With DFT (r2SCAN), we obtain for orthorhombic C3Hf2Ti (space group Immm) (on the lattice of Nb2TiC3) a theoretical band-gap energy of 0.00 eV.

Experimentally, unstrained BN (cubic, F-43m) has a band gap of 6.0 eV (uncertainty 0.5 eV, X-ray emission spectra). With DFT (r2SCAN), we obtain for c-boron nitride (-3% uniaxial strain along [110]) a theoretical band-gap energy of 4.70 eV.

Calculations on tetragonal Ga3LaRh (space group I4mm) with DFT-PBE yield a theoretical band-gap energy of 0.00 eV.

When unstrained BP (adamantine, F-43m) is measured, the band gap is 2.0 eV (300 K). With DFT (r2SCAN), we obtain for zinc-blende boron monophosphide (+3% biaxial strain in the (001) plane, other dimensions held) a theoretical band-gap energy of 1.06 eV.

With DFT (r2SCAN), we obtain for tetragonal BLiO4Pb (space group I-4) a theoretical band-gap energy of 1.76 eV.

Calculations on rhombohedral KSe2Y (space group R-3m) with HSE06@PBE yield a theoretical band-gap energy of 2.85 eV.

Calculations on CsCl-type CdLu (space group Pm-3m) with DFT (LDA) yield a theoretical band-gap energy of 0.00 eV.

Experiment gives BeTe (F-43m) a band gap of 2.8 eV (indirect). Calculations on wurtzite BeTe (space group P63mc) with HSE06@PBE yield a theoretical band-gap energy of 2.82 eV.

In the lab, unstrained Ti3Al (P63/mmc) shows a band gap of 0 eV (metallic, no gap). Calculations on hexagonal Ti3Al (trititanium aluminide) (space group P63/mmc) (on the lattice of Ti3Sn) with BLYP yield a theoretical band-gap energy of 0.00 eV.

When unstrained Si (4-layer polytype, P63/mmc) is measured, the band gap is 1.2 eV (optical transmission). Calculations on hexagonal diamond elemental silicon (space group P63/mmc) (+3% biaxial strain in the (0001) plane) with HSE06@PBE yield a theoretical band-gap energy of 0.93 eV.

Experimentally, IrZr2 (I4/mcm) has a band gap of 0 eV (a metal, no gap). Calculations on tetragonal IrZr2 (space group I4/mcm) with r2SCAN+rVV10 yield a theoretical band-gap energy of 0.00 eV.

With HSE06@PBE, we obtain for trigonal As2CaO6 (space group P-31m) (on the lattice of CaSb2O6) a theoretical band-gap energy of 3.10 eV.

With GW (G0W0@PBE), we obtain for trigonal GaN2Y (space group P3m1) (-2.25% biaxial strain in the (11-20) plane) a theoretical band-gap energy of 1.51 eV.

With PBEsol0, we obtain for B2PSb (space group P-4m2) (at 2 GPa) a theoretical band-gap energy of 1.92 eV.

Calculations on tetragonal SnTiY (space group P4/nmm) (on the lattice of YTiGe) with DFT (r2SCAN) yield a theoretical band-gap energy of 0.00 eV.

With r2SCAN+D4, we obtain for tetragonal AlAsB2P2 (space group I-4m2) (+1.5% uniaxial strain along [001]) a theoretical band-gap energy of 0.77 eV.